crystal; symmetry; theory; volume [Å³/atom]; experiment
TlSe-type thallium indium sulfide; -; r²SCAN+rVV10; 25.3; TlInS2 (P63/mmc): volume = 23.43 Å³/atom (diffraction)
magnesium indium selenide; R-3m; r²SCAN+rVV10; 27.0; -
Ag1 Al1 Be3 S5; P31m; DFT (r2SCAN); 16.1; -
La1 Rh3 Si2; P6/mmm; DFT (r2SCAN); 16.6; -
braggite (PdPt₃S₄); -; r²SCAN+rVV10; 17.0; -
Cr2 Ni1 Si3 Ta3; Amm2; DFT-PBE; 13.9; -
F1 Na1 O2 Te1; Pnma; DFT (r2SCAN); 14.8; -
Cu2 Ni1 Pd1 Sr4; Pmm2; DFT (r2SCAN); 27.3; -
Li2PdSb; F-43m; DFT (r2SCAN); 16.0; -
Ca1 Cd1 O2; I4₁/amd; hybrid DFT (HSE06); 13.4; -
Cl15 Cs3 Nb2; P-1; r²SCAN+rVV10; 30.4; -
Al1 Au7 Cu2 O2 Pt1; P3m1; r²SCAN+rVV10; 14.4; -
Cu2 Na1 S2; Pnnm; r²SCAN+rVV10; 17.8; -
H1 Ir1 Mg1; P4/mmm; DFT (r2SCAN); 11.0; -
Hg3 Li3 Nb2 O4; P-3m1; DFT (r2SCAN); 13.1; -
Ba1 Bi1 Li1; Pnma; r²SCAN+rVV10; 32.0; -
Sc5S4; P-3m1; DFT-PBEsol; 18.1; -
Li3SrGeN2; P21/m; DFT-PBEsol; 12.9; -
Au1 Li1 Mg2; P6₃/mmc; DFT (r2SCAN); 19.0; -
Lu2 Mg1 Se4; R-3m; HSE06+D3; 23.8; -
K1 O2 Sb1; C2/c; DFT (r2SCAN); 18.9; -
ordered YThSb₀.₅As₁.₅; R-3m; DFT (r2SCAN); 27.2; -
Ge1 La1 Ni1; P2₁3; r²SCAN+rVV10; 20.8; -
K1 Pd2 S3; R-3m; DFT (r2SCAN); 22.9; -
Cu4 Se4 Sr1; R-3m; DFT (r2SCAN); 22.1; -
AuTeI; P21/c; optB86b-vdW; 33.5; volume = 32.36 Å³/atom (diffraction)
AlB2-type manganese diboride; -; DFT (r2SCAN); 7.9; volume = 7.92 Å³/atom (diffraction)
Al1 F6 Li1 Rb2; R-3m; DFT (r2SCAN); 13.5; -
Hg₂MoO₄·H₂O; P1; DFT (r2SCAN); 17.2; -
Ga1 Ge1 Y1; P3m1; DFT (r2SCAN); 21.1; -
Be2 Ga1 Ru1; Fm-3m; DFT (r2SCAN); 10.8; -
CaIn4I4Br2; P4/mnc; r²SCAN+rVV10; 34.7; -